Simulation summary

1. NaCl-type lithium bromide: HSE06+D3 c33 60.4 GPa, c44 23.9 GPa, c66 23.9 GPa [measured: C44 = 19.3 GPa (295 K)]
2. pseudo-hollandite TlCr5Se8: r2SCAN+D4 magnetization M 1.07 μ_B/atom
3. zinc-blende beryllium selenide (space group F-43m): r2SCAN0 computed energy band gap 4.44 eV [measured: band gap = 4.2 eV]
4. orthorhombic caesium lead bromide: r2SCAN+rVV10 computed direct band gap 2.34 eV
5. NbPt3 (space group P21/m): BEEF-vdW cell length a 4.951 angstrom, lattice parameter b 5.628 angstrom, unit cell dimension c 9.438 angstrom, angle between the a and c axes 100.62 deg [measured: b = 5.537 Å (on the paper's own axes)]
6. Hf5Sn3 (space group P63/mcm): r2SCAN+rVV10 V/N 21.6 Å³ per atom [measured: volume = 21.79 Å³/atom (diffraction)]
7. beta-selenium(IV) chloride: HSE06 (remark: it relaxed far from the starting structure) computed direct band gap 4.14 eV
8. rutile magnesium difluoride (space group P4_2/mnm): r2SCAN+D4 ε_s 5.1 [measured: static permittivity = 5.5]
9. Lu5Si3 (space group P6_3/mcm): optB86b-vdW V/N 22.0 Å³ per atom [measured: volume = 22.35 Å³/atom (diffraction)]
10. Tl4PbTe3 (space group I4/mcm), using the r2SCAN-rVV10 relaxed structure: HSE06 with spin-orbit coupling computed energy band gap 0.09 eV [measured: band gap = 0.19 eV (tetragonal, single crystal, ellipsometry / UV-vis diffuse reflectance)]
11. Fe2P-type Pt2Ge: LDA ΔE_f -0.37 eV per atom
12. cubic perovskite TlMnCl3 (space group Pm-3m): revPBE Mn spin moment 4.35 Bohr magnetons [measured: TlMnCl3 (phase not stated): ordered moment = 4.7 μB (for Mn, 4.2 K, neutron diffraction)]
13. rock-salt BaSe (space group Fm-3m), on the r2SCAN+rVV10 structure: G0W0 and the Bethe-Salpeter equation, for the lowest exciton, which may be dark or indirect (remark: estimated for the indirect exciton, with the direct one at 3.56 eV) computed optical gap E_opt 3.35 eV [measured: band gap = 3.42 eV (NaCl structure, 2 K, indirect, X-Gamma)]
14. hexagonal magnesium diboride: r2SCAN c33 284 GPa, c44 76.6 GPa, c66 199 GPa
15. body-centered cubic elemental rubidium: rev-vdW-DF2 V/N 85.3 Å³ per atom [measured: volume = 88.37 Å³/atom (77 K, diffraction)]
16. B2 TmCd: rVV10 c33 79.2 GPa, c44 44.4 GPa, c66 44.4 GPa
17. scheelite SrWO4 (space group I41/a): BLYP cell length a 5.548 angstrom, unit cell dimension c 12.303 angstrom [measured: a = 5.4, c = 11.91 Å (scheelite type)]
18. LaOs4Sb12 (space group Im-3): RPBE V/N 25.1 Å³ per atom
19. Nd2Zr2O7 (space group Fd-3m): r2SCAN0 (remark: 4f levels left out) computed direct band gap 6.36 eV
20. RbTbSe2 (space group R-3m): vdW-DF2 cell length a 4.351 angstrom, unit cell dimension c 24.196 angstrom [measured: a = 4.22, c = 23.631 Å (153 K, X-ray diffraction)]
21. D019 YAl3 (space group P63/mmc): LAK V/N 19.9 Å³ per atom
22. α-manganese(II) molybdate (space group C2/m): HSE06 computed energy band gap 3.81 eV
23. rutile zinc(II) fluoride (space group P4_2/mnm): PBEsol V/N 11.6 Å³ per atom [measured: volume = 11.56 Å³/atom (diffraction)]
24. triiron phosphide (Fe3P) (space group I-4): OFR2 Fe spin moment 2.28 Bohr magnetons [measured: ordered moment = 1.83 μB (for Fe, neutron diffraction)]